{"compound": "TiPdP", "space_group": "Pnma", "method": "DFT-PBEsol", "theoretical band gap [eV]": 0.00}
{"compound": "CdZnIn4O8", "space_group": "C2/m", "system": "neutral O vacancy (next to 3 In and 1 Zn), 28-atom cell, from the pure elements", "method": "MACE-MPA-0 (machine-learned potential)", "E_form [eV]": 3.68}
{"compound": "alpha-cristobalite GeO2 (001)", "system": "9.0 Å slab", "method": "DFT-HSE06", "ionization energy [eV]": 9.18}
{"compound": "Ga4PtIr3", "space_group": "P4/mmm", "system": "Ga(Ir)⁰ center (next to 8 Ga, 5 Ir and 1 Pt), 32 atoms/cell", "method": "DFT-r2SCAN", "electronic density of states near the Fermi level (within about 0.4 eV) [states/eV per atom]": 0.270}
{"compound": "Y2Se3", "space_group": "R-3c", "system": "(10-11) surface, 8.8 Å film", "method": "DFT-HSE06", "EA [eV]": 4.20}
{"compound": "Mn2AuN", "space_group": "R-3m", "method": "PET-OMat-S (machine-learned potential)", "Voigt–Reuss–Hill shear modulus [GPa]": 60.44, "isotropic Young's modulus in the Voigt–Reuss–Hill (VRH) scheme [GPa]": 159.0, "C11 [GPa]": 244.2, "C12 [GPa]": 116.3, "C13 [GPa]": 98.74, "C33 [GPa]": 190.8}
{"compound": "chalcopyrite AlAgSe2", "system": "P(Al) center, 1 of 8 replaced", "expt.": "undoped AlAgSe2 (I-42d): band gap 2.55 eV", "method": "DFT-PBEsol", "theoretical maximum gap around the Fermi energy [eV]": 0.805, "theoretical HOMO-LUMO energy gap ΔEHL [eV]": 0.805}
{"compound": "ULi2S3", "space_group": "C2/m", "system": "V(Li)⁰ center (site 3 of 3), 36 atoms/cell", "method": "DFT-r2SCAN", "net spin magnetization integrated over the cell [μB]": 11, "maximum atom-resolved spin moment [μB]": 2.007}
{"compound": "Cd4Pb3S5Se2", "space_group": "P1", "system": "Al(Pb) center (site 3 of 3), 1 of 6 replaced", "method": "DFT-PBEsol", "theoretical maximum gap around the Fermi energy [eV]": 0.654, "theoretical HOMO-LUMO energy gap ΔEHL [eV]": 0.000}
{"compound": "ZrCu2Sr2Se5", "space_group": "C2/m", "system": "V(Cu)⁰ center, 30 atoms/cell", "method": "mTASK", "theoretical maximum gap around the Fermi energy [eV]": 0.755, "theoretical HOMO-LUMO energy gap ΔEHL [eV]": 0.000}
{"compound": "Ni2HfAs2 (11-20)", "space_group": "P-3m1", "system": "5.9 Å slab", "method": "r²SCAN+rVV10", "surface energy [J/m^2]": 1.62}
{"compound": "PbBa2F6 (100)", "space_group": "Immm", "system": "4.3 Å slab", "method": "HISS", "remark": "doubtful: it includes the strain energy of another functional's geometry", "surface energy [J/m^2]": 0.35}
{"compound": "Co2Nb (10-10)", "space_group": "P63/mmc", "system": "4.1 Å slab", "method": "DFT-r2SCAN", "electronic density of states near the Fermi level (within about 0.2 eV) [states/eV per atom]": 0.728, "spin polarization around the Fermi energy [%]": -30.36, "maximum atom-resolved spin moment [μB]": 1.972}
{"compound": "Mn2La3N5 (100)", "space_group": "Immm", "system": "3.6 Å slab", "method": "DFT-PBEsol", "remark": "not the ground state", "workfunction [eV]": 1.93}
{"compound": "In2PdHf6", "space_group": "P-62m", "system": "H(i)⁰ center, 27-atom supercell, elemental reference states", "method": "DFT-r2SCAN", "E_form [eV]": -0.78}
{"compound": "TlAgFr2I6", "space_group": "Fm-3m", "method": "DFT-r2SCAN", "a [Å]": 12.03}
{"compound": "ZrIBr2", "space_group": "Cmcm", "method": "r²SCAN+rVV10", "remark": "doubtful: the cell's symmetry or starting geometry may have kept it from a lower structure", "electronic density of states near the Fermi level (within about 0.4 eV) [states/eV per atom]": 0.560}
{"compound": "Sn4Ir (010)", "space_group": "Ccce", "system": "23.0 Å slab", "method": "vdW-DF-cx", "remark": "doubtful", "electronic density of states near the Fermi level (within about 0.2 eV) [states/eV per atom]": 0.347}
{"compound": "AlNiTh (10-10)", "space_group": "P-62m", "system": "6.0 Å slab", "method": "HISS+SOC", "theoretical band gap [eV]": 0.00}
{"compound": "double perovskite PtNiLa2O6", "method": "TASK", "maximum atom-resolved spin moment [μB]": 1.623}
{"compound": "CrLaO4", "space_group": "P21/c", "system": "N(O) center (site 1 of 4), 1 of 16 replaced", "method": "DFT-HSE06", "remark": "doubtful", "theoretical maximum gap around the Fermi energy [eV]": 2.303}
{"compound": "YZrGe", "space_group": "P4/nmm", "system": "(100) surface, 4.1 Å film", "method": "DFT-PBEsol", "surface energy [J/m^2]": 1.53}
{"compound": "Au4Y2Mg3 (11-20)", "space_group": "P-3m1", "system": "9.5 Å slab", "method": "MS0", "workfunction [eV]": 3.68}
{"compound": "MoTaN", "space_group": "P4/nmm", "system": "Cl(N) center, 1 of 8 replaced", "method": "DFT-r2SCAN", "electronic density of states near the Fermi level (within about 0.4 eV) [states/eV per atom]": 0.310}